Calculated properties

crystal & space group & case & method & remark & result & experiment \\
\hline
C₈H₁₈N₂O₄ & C2/m, no. 12 & - & vdW-DF & - & atomic volume 8.7 Å^3/atom & volume 8.38 Å³/atom (298 K, diffraction) \\
BaLiSeF & P4/nmm, no. 129 & - & WC & - & C33 53.91 GPa; C44 32.84 GPa; Poisson's ratio from the Hill-averaged bulk and shear moduli 0.253; longitudinal wave velocity of the polycrystalline aggregate 4.080 km s⁻¹; S-wave velocity of the polycrystalline material 2.346 km s⁻¹; Debye temperature from elastic constants 280.6 K & - \\
Ti2NbMn3 & P4/mmm & - & GGA-PBEsol & - & formation energy per atom -0.26 eV atom⁻¹ & - \\
CrTeBr & R3m, no. 160 & - & rVV10 & - & electron effective mass m* 0.74 m_0 & - \\
LiNb₁₃O₃₃ & C2/m, no. 12 & +1.5% shear strain between [100] and [010] & HSE & - & shearing stress 0.256 GPa & - \\
Y₂ZnSi & P4/mmm, no. 123 & on the lattice of La2ZnSi & GGA-PBEsol & - & average nearest-neighbour interatomic distance 3.176 Å; average nearest-neighbor distance at the 14-coordinate Y site 3.385 Å & - \\
Mn2CuCd & F-43m & - & LDA & - & D(E) averaged from about 0.2 eV below to about 0.2 eV above EF 0.957 states/eV per atom; Fermi-surface average of vF 2.502 10⁵ m/s; spin polarisation near the Fermi level 0.95 %; largest single-site spin moment (m_max) 3.096 μB & - \\
CsCl-type NiMn & - & - & LDA (VWN) & - & magnetization M 2.12 μB per atom & - \\
ZnSnO₃ & Amm2, no. 38 & - & GW (G₀W₀@HSE06) & - & calculated minimum vertical band gap 2.881 eV & ZnSnO3 (R-3): band gap 3.7 eV (powder, optical absorption) \\
MnSn₃O₈ & R3̄m, no. 166 & - & rev-vdW-DF2 & - & formation energy per atom -1.63 eV atom⁻¹ & - \\
Ti₂CrCN₂ & Fmm2, no. 42 & at 4 GPa & r²SCAN & - & cell length a 4.216 Å; unit cell dimension b 4.217 Å; length of lattice vector c 12.59 Å; density 5.570 g/cm3; average nearest-neighbour interatomic distance 2.071 Å; minimum distance from Ti to its nearest neighbors 2.069 Å & - \\
Ta₄SnC₂As & P6̄m2, no. 187 & +2.4% biaxial strain in the (0001) plane & CHGNet 0.3.0 (machine-learned potential) & - & atomic volume 15.4 Å^3/atom & - \\
Sb2S2Te & I4/mmm & - & SCAN+rVV10 & - & D(E) averaged from about 0.2 eV below to about 0.2 eV above EF 0.260 states/eV per atom & - \\
C2H6N4O2 & P21/c & - & RS-DDH & - & calculated band-gap energy 5.91 eV & - \\
MgCdZn2O4 & Pm & - & r²SCAN & - & directionally averaged hole effective mass (harmonic mean) 0.718 m_0 & - \\
TiNi₄Au & F4̄3m, no. 216 & at 10 GPa & OFR2 & - & atomic volume 11.6 Å^3/atom & - \\
Pd₃Fe₂Co & Cm, no. 8 & - & MACE-MPA-0 (machine-learned potential) & - & formation energy per atom -0.02 eV atom⁻¹ & - \\
ordered InP₀.₅As₀.₅ & P3̄m1, no. 164 & - & HSE & - & D(E) averaged from about 0.4 eV below to about 0.4 eV above EF 0.257 states/eV per atom & - \\
CoNiCuAl & P4mm, no. 99 & on the lattice of RuNiCuAl & rev-vdW-DF2 & - & magnetization M 0.46 μB per atom & - \\
Zr₈Ag₄Zn₃Hg & Immm, no. 71 & - & MACE-MPA-0 (machine-learned potential) & - & formation energy per atom -0.12 eV atom⁻¹ & - \\
In₄Ga₂P₃As₃ & P3m1, no. 156 & - & GGA-PBEsol & - & C44 28.45 GPa; Poisson's ratio from the Hill-averaged bulk and shear moduli 0.285; empirically estimated Vickers hardness 4.825 GPa; longitudinal wave velocity of the polycrystalline aggregate 4.573 km s⁻¹; S-wave velocity of the polycrystalline material 2.507 km s⁻¹; Debye temperature from elastic constants 284.8 K & - \\
Ta₂ReS₄Se₂ & P3m1, no. 156 & - & v2-sregTM & - & magnetization M 0.07 μB per atom & - \\
Ba6Mg15Mn8 & Fm-3m & - & GGA-PBE & - & largest single-site spin moment (m_max) 3.550 μB & - \\
Ga₂SeSTe & Cc, no. 9 & +3% shear strain between [010] and [001] & HSE & doubtful & electron effective mass m* 0.38 m_0 & - \\